DFT results

GFN1-xTB (tight binding) predicts that alpha-Ga2O3 in R-3c has a volume of 10.4 Å³/atom. Experiment gives Ga2O3 (C2/m) a volume of 10.44 Å³/atom (273 K, diffraction).
PBEsol predicts that AlB2-type hafnium diboride (under an applied pressure of 10 GPa) has a volume of 9.4 Å³/atom. Experiment gives HfB2 (P6/mmm) at ambient pressure a volume of 9.90 Å³/atom (diffraction).
r2SCAN predicts that rhombohedral sodium azide (under an applied pressure of 10 GPa) has a volume of 11.4 Å³/atom.
PBE+rVV10L gives wurtzite boron monophosphide (+0.8% (11-20) biaxial strain) a volume of 11.9 Å³/atom. Measurements on unstrained BP (F-43m) find a volume of 11.68 Å³/atom (diffraction).
r2SCAN+SOC gives hexagonal zirconium diphosphide in P6/mmm a volume of 16.4 Å³/atom. When ZrP2 (Pnma) is measured, the volume is 16.69 Å³/atom (diffraction).
PBEsol gives K3IO in Pm-3m a volume of 29.2 Å³/atom. Measurements on it find a volume of 29.49 Å³/atom (diffraction).
PBEsol gives cubic elemental potassium in Im-3m (remark: doubtful) a volume of 70.7 Å³/atom. When it is measured, the volume is 75.62 Å³/atom (diffraction).
MACE-MPA-0 (machine-learned potential) gives cubic RuRhAgTi in F-43m a volume of 15.3 Å³/atom.